First-principles data

monoclinic Bi1 O4 Ta1 [C2/c, no. 15] by r2SCAN → calculated band gap 3.49 eV; vs experiment: Bi1 O4 Ta1 (phase not stated): band gap 2.6 eV
luzonite Cu3AsS4 by HSE06 → calculated band gap 1.18 eV; vs experiment: band gap 1.2 eV
trigonal Bi2 C3 Hf1 Ta3 [P3m1, no. 156] by r²SCAN+rVV10 → net spin moment 0.00 Bohr magnetons per atom
In3W2Se7 [P-6] by the study of doping limits (r²SCAN+rVV10, against HSE06's band edges) → p-type pinning energy relative to the VBM -0.57 eV